Q: What does DFT-LDA give for NiAs-type STi?
A: The volume is 13.9 Å³/atom.
Experiment gives it a volume of 15.18 Å³/atom (diffraction).

Task: estimate the DFT-LDA result for KO2Sc in No. 194.
Answer: formation energy -3.14 eV/atom

Task: estimate the DFT (PBEsol) result for TaNbV2Cr2 in Imm2 (1 + 1 superlattice).
Answer: volume 14.1 Å³/atom

Q: What does r2SCAN meta-GGA give for GeScBiS2Te2 in Imm2 (3 + 3 superlattice)?
A: The mean distance from Bi to its 6 nearest neighbours is 2.970 Å.

Q: What does DFT (PBEsol) give for CrFeNi8 in No. 85 (2 + 2 superlattice) (remark: doubtful)?
A: The volume is 10.5 Å³/atom.

Q: What does SCAN+rVV10 give for CdKO2Tl in No. 107 (remark: doubtful: it includes the strain energy of another functional's geometry)?
A: The formation energy is -0.93 eV/atom.

Q: What does SevenNet-l3i5 (machine-learned potential) give for Sr4AgAuO4F2 in C2/m?
A: The bulk modulus is 56 GPa.

Task: estimate the DFT (PBEsol) result for CsKN4NbV in No. 216 (1 + 1 superlattice) (remark: doubtful).
Answer: hole mass (harmonic mean over directions) 0.365 m_e

Task: estimate the r2SCAN meta-GGA result for Nb6GaPt in Pm-3.
Answer: volume 17.2 Å³/atom

Q: What does HSE06 hybrid DFT give for KAu2P in I-42d (remark: doubtful)?
A: The volume is 31.7 Å³/atom.

Q: What does HSE12 give for AsCrMnP in No. 6 (1 + 1 superlattice)?
A: The theoretical band gap is 0.00 eV.

Q: What does rVV10 give for a two-dimensional (2D) nanosheet of PbSeTeZn (two layers, turned 180°, Se over Zn)?
A: The binding energy of the two layers is 0.310 J/m².

Task: estimate the HSE06 hybrid DFT result for CuAuSn in I4/mmm.
Answer: theoretical band gap 0.00 eV

Q: What does MACE-MPA-0+D3(BJ) (machine-learned potential) give for InGaAs2 in P3m1 (3 + 3 superlattice)?
A: The shear modulus (Hill average) is 24.78 GPa, the Young's modulus (Hill average) is 65.34 GPa, the Poisson's ratio (Hill average) is 0.318, the Vickers hardness (empirical estimate) is 3.742 GPa, the longitudinal speed of sound in a polycrystal is 4.161 km/s and the transverse speed of sound in a polycrystal is 2.149 km/s.

Task: estimate the r2SCAN meta-GGA result for AgAuCa4N2 in No. 12 (2 + 2 superlattice).
Answer: formation energy -0.83 eV/atom

Task: estimate the HSE06 hybrid DFT result for marcasite-type N2Os.
Answer: density of states within about 0.4 eV of the Fermi level 0.150 states/eV per atom, shear modulus (Hill average) 266.8 GPa, Young's modulus (Hill average) 657.0 GPa, Poisson's ratio (Hill average) 0.231, longitudinal speed of sound in a polycrystal 7.494 km/s and transverse speed of sound in a polycrystal 4.430 km/s

Q: What does optPBE-vdW give for AlGa2SbSe4Te2 in No. 160 (2 + 2 superlattice) (remark: doubtful: it includes the strain energy of another functional's geometry)?
A: The formation energy is -0.38 eV/atom.

Task: estimate the AM05 result for MoPd2 in I4/mmm.
Answer: theoretical band gap 0.00 eV

Q: What does DFT (PBEsol) give for Hf2RhRu in No. 123 (2 + 2 superlattice)?
A: The volume is 16.8 Å³/atom.

Task: estimate the DFT-LDA result for CrMnV in No. 65 (1 + 1 superlattice).
Answer: density of states within about 0.4 eV of the Fermi level 0.920 states/eV per atom

Q: What does OFR2 give for rock salt AsIn?
A: The density of states within about 0.4 eV of the Fermi level is 0.513 states/eV per atom.

Task: estimate the rev-vdW-DF2 result for Se2Ti in No. 166.
Answer: volume 21.8 Å³/atom
Experiment gives Se2Ti (P-3m1) a volume of 21.80 Å³/atom (diffraction).

Q: What does BEEF-vdW give for fluorite-type Al2Cu?
A: The formation energy is -0.14 eV/atom.
In experiments on Al2Cu (I4/mcm), the formation enthalpy is -9.75 kcal/mol (298 K).

Task: estimate the r2SCAN meta-GGA result for Hf3Zr3MnInBi in P3 (2 + 2 superlattice).
Answer: formation energy -0.20 eV/atom